Task: estimate the GGA-PBEsol result for WCr2B3 (space group No. 12).
Answer: density 9.903 g/cm³, avg. NN distance rNN 1.978 Å, lattice constant a 8.034 Å, cell length b 3.010 Å, cell length c 8.883 Å and β angle of the conventional unit cell 90.45 degrees

In experiments on La (α-La type, P63/mmc), the density is 6.15 g/cm³ (298 K).
Q: What does r2SCAN meta-GGA give for hcp La (space group P63/mmc)?
A: The density is 6.083 g/cm³, the avg. NN distance rNN is 3.726 Å, the lattice constant a is 3.817 Å, the cell length c is 6.009 Å and the average distance from the La site to its 12 nearest neighbors is 3.772 Å.

Experiment gives InTe (tetragonal, I4/mcm) a density of 6.29 g/cm³.
Q: What does PBE+D3(BJ) give for InTe (space group No. 160)?
A: The density is 5.723 g/cm³, the avg. NN distance rNN is 2.825 Å, the lattice constant a is 4.324 Å, the cell length c is 26.07 Å and the d_min(In–any atom) is 2.789 Å.

Task: estimate the GGA-PBEsol result for Zn3As2S2Cl8 (space group No. 12).
Answer: density 2.852 g/cm³, avg. NN distance rNN 2.335 Å, lattice constant a 12.09 Å, cell length b 7.184 Å, cell length c 9.501 Å and β angle of the conventional unit cell 101.7 degrees

Q: What does DFT-LDA give for SrMnSO2 (space group No. 123) (remark: not the ground state)?
A: The density is 5.109 g/cm³, the avg. NN distance rNN is 2.155 Å, the lattice constant a is 3.863 Å, the cell length c is 4.500 Å and the average distance from the Mn site to its 4 nearest neighbors is 1.932 Å.

Task: estimate the r2SCAN meta-GGA result for SiSn (space group Pm-3m) (at 2 GPa).
Answer: density 5.971 g/cm³, avg. NN distance rNN 2.982 Å and d_min(Sn–any atom) 2.982 Å

Task: estimate the GGA-PBE result for ZnInAlO4 (space group No. 74).
Answer: density 5.591 g/cm³, avg. NN distance rNN 1.993 Å, lattice constant a 5.987 Å, cell length b 6.199 Å, cell length c 8.680 Å and average distance from the Zn site to its 4 nearest neighbors 2.042 Å

Task: estimate the GGA-PBEsol result for L21 Rh2FeSn.
Answer: density 10.76 g/cm³, avg. NN distance rNN 2.672 Å, lattice constant a 6.170 Å and average distance from the Rh site to its 8 nearest neighbors 2.672 Å

Q: What does PBE+D3(BJ) give for HfReS2Se2 (space group P-6m2)?
A: The density is 7.896 g/cm³, the avg. NN distance rNN is 2.531 Å, the lattice constant a is 3.424 Å, the cell length c is 12.15 Å and the average distance from the Hf site to its 6 nearest neighbors is 2.635 Å.

Measurements on CdS (P63mc) find a density of 4.8 g/cm³ (Ag-activated scintillator) and a = 4.14, c = 6.71 Å (hexagonal).
Task: estimate the GGA-PBEsol result for hexagonal CdS.
Answer: density 4.832 g/cm³, avg. NN distance rNN 2.525 Å, lattice constant a 4.131 Å, cell length c 6.720 Å and average distance from the S site to its 4 nearest neighbors 2.526 Å

Task: estimate the rev-vdW-DF2 result for WNbSe2Te2 (space group No. 156).
Answer: density 8.106 g/cm³, avg. NN distance rNN 2.644 Å, lattice constant a 3.488 Å, cell length c 13.41 Å and average distance from the Nb site to its 6 nearest neighbors 2.694 Å

When In (I4/mmm) is measured, the density is 7.29 g/cm³ (face-centred tetragonal, 293 K, X-ray diffraction) and a = 3.253, c = 4.947 Å (In type, tI2, 298 K).
Q: What does GGA-PBEsol give for In (space group I4/mmm)?
A: The density is 7.338 g/cm³, the lattice constant a is 4.016 Å and the cell length c is 3.221 Å.

When VN (Fm-3m) is measured, the density is 6.13 g/cm³ (298 K).
Task: estimate the GGA-PBE result for zinc-blende VN (space group F-43m) (remark: not the ground state).
Answer: density 4.904 g/cm³, avg. NN distance rNN 1.926 Å, lattice constant a 4.447 Å and d_min(V–any atom) 1.926 Å

Q: What does r2SCAN meta-GGA give for Ge3HfO8 (space group C2/m)?
A: The density is 7.190 g/cm³, the avg. NN distance rNN is 1.908 Å, the lattice constant a is 8.971 Å, the cell length b is 5.971 Å, the cell length c is 4.523 Å and the β angle of the conventional unit cell is 91.06 degrees.

Q: What does GGA-PBEsol give for ordered In0.75Al0.25P (space group No. 25)?
A: The density is 4.282 g/cm³, the avg. NN distance rNN is 2.454 Å, the lattice constant a is 4.082 Å, the cell length b is 8.169 Å, the cell length c is 5.761 Å and the average distance from the P site to its 4 nearest neighbors is 2.501 Å.

Task: estimate the GGA-PBE result for Cd6SSe5 (space group No. 10).
Answer: density 6.548 g/cm³, avg. NN distance rNN 2.813 Å, lattice constant a 7.000 Å, cell length b 4.030 Å, cell length c 9.902 Å and β angle of the conventional unit cell 90.08 degrees

Task: estimate the GGA-PBEsol result for CdCu (space group No. 99).
Answer: density 9.431 g/cm³, avg. NN distance rNN 2.636 Å, lattice constant a 3.047 Å and mean radius of the first coordination shell around the cadmium site 2.876 Å

In the lab, NbO2 (I41/a) shows a density of 5.9 g/cm³ (single crystal, 293 K).
Task: estimate the PBE+D3(BJ) result for NbO2 (space group No. 166).
Answer: density 5.882 g/cm³, avg. NN distance rNN 2.071 Å, lattice constant a 3.110 Å, cell length c 12.63 Å and average distance from the O site to its 3 nearest neighbors 2.071 Å

Q: What does r2SCAN meta-GGA give for ordered Ta0.25Nb0.75C (space group No. 166)?
A: The density is 9.394 g/cm³, the avg. NN distance rNN is 2.233 Å, the lattice constant a is 3.164 Å, the cell length c is 31.05 Å and the average distance from the C site to its 6 nearest neighbors is 2.239 Å.

Q: What does GGA-PBE give for TiNbN2 (space group P4/mmm)?
A: The density is 6.864 g/cm³, the avg. NN distance rNN is 2.168 Å, the lattice constant a is 3.066 Å, the cell length c is 4.343 Å and the d_min(Nb–any atom) is 2.168 Å.

Q: What does GGA-PBE give for Cu2TiWO6 (space group No. 146)?
A: The density is 6.981 g/cm³, the avg. NN distance rNN is 1.917 Å, the lattice constant a is 5.163 Å, the cell length c is 14.06 Å and the average distance from the Cu site to its 6 nearest neighbors is 2.381 Å.

Task: estimate the GGA-PBE result for ordered PbZr0.5Ti0.5O3 (space group No. 123).
Answer: density 7.977 g/cm³, avg. NN distance rNN 2.173 Å, lattice constant a 5.743 Å, cell length c 4.099 Å and average distance from the Zr site to its 6 nearest neighbors 2.078 Å

As measured, ZrO2 (Pbca) has a = 10.086, b = 5.261, c = 5.091 Å (powder, time-of-flight neutron diffraction, on the paper's own axes). As measured, ZrO2 (phase not stated) has a density of 6.1 g/cm³ (ceramic, approximate value).
Q: What does GGA-PBEsol give for ZrO2 (space group No. 61)?
A: The density is 5.161 g/cm³, the avg. NN distance rNN is 2.053 Å, the lattice constant a is 5.530 Å, the cell length b is 9.959 Å, the cell length c is 5.759 Å and the average distance from the Zr site to its 6 nearest neighbors is 2.098 Å.

Task: estimate the GGA-PBEsol result for ordered Sn0.5Si0.5C (space group No. 115).
Answer: density 5.510 g/cm³, avg. NN distance rNN 1.981 Å, lattice constant a 3.303 Å, cell length c 4.717 Å and average distance from the Sn site to its 4 nearest neighbors 2.144 Å

Task: estimate the GGA-PBE result for MoSb2 (space group No. 58).
Answer: density 7.847 g/cm³, avg. NN distance rNN 2.716 Å, lattice constant a 6.323 Å, cell length b 6.999 Å, cell length c 3.247 Å and average distance from the Mo site to its 6 nearest neighbors 2.738 Å

Task: estimate the PBE+D3(BJ) result for WSTe (space group No. 187).
Answer: density 9.298 g/cm³, avg. NN distance rNN 2.570 Å, lattice constant a 3.308 Å, cell length c 12.95 Å and average distance from the W site to its 6 nearest neighbors 2.570 Å

Q: What does GGA-PBEsol give for ordered Ga2.5Al2.5C3As (space group No. 156)?
A: The density is 4.679 g/cm³, the avg. NN distance rNN is 2.066 Å, the lattice constant a is 3.463 Å, the cell length c is 24.11 Å and the average distance from the As site to its 4 nearest neighbors is 2.363 Å.

Q: What does GGA-PBEsol give for PtCoNi2Si4 (space group No. 6)?
A: The density is 8.039 g/cm³, the avg. NN distance rNN is 2.288 Å, the lattice constant a is 5.194 Å, the cell length b is 3.364 Å, the cell length c is 5.720 Å and the β angle of the conventional unit cell is 90.33 degrees.

In the lab, unstrained LiCl (rock-salt, Fm-3m) shows a density of 2.07 g/cm³.
Task: estimate the r2SCAN meta-GGA result for rock-salt LiCl (space group No. 225) (-1% uniaxial strain along [111]).
Answer: density 2.113 g/cm³ and average Poisson strain 0.208 %

Q: What does PBE+D3(BJ) give for ZrPtSe4 (space group No. 164)?
A: The density is 7.519 g/cm³, the avg. NN distance rNN is 2.601 Å, the lattice constant a is 3.741 Å, the cell length c is 21.95 Å and the average distance from the Zr site to its 6 nearest neighbors is 2.689 Å.

Q: What does GGA-PBE give for MnIr2Au (space group No. 25) (remark: not the ground state)?
A: The density is 17.42 g/cm³, the avg. NN distance rNN is 2.657 Å, the lattice constant a is 2.815 Å, the cell length b is 3.864 Å, the cell length c is 5.577 Å and the mean radius of the first coordination shell around the iridium site is 2.840 Å.

Task: estimate the GGA-PBEsol result for Na3AsSe3 (space group P213) (+2.4% biaxial strain in the (001) plane).
Answer: density 3.599 g/cm³, avg. NN distance rNN 2.651 Å, shortest bond length from Se to its first coordination sphere 2.417 Å, maximum first-shell bond length around selenium 2.421 Å and strain perpendicular to the (001) plane -1.875 %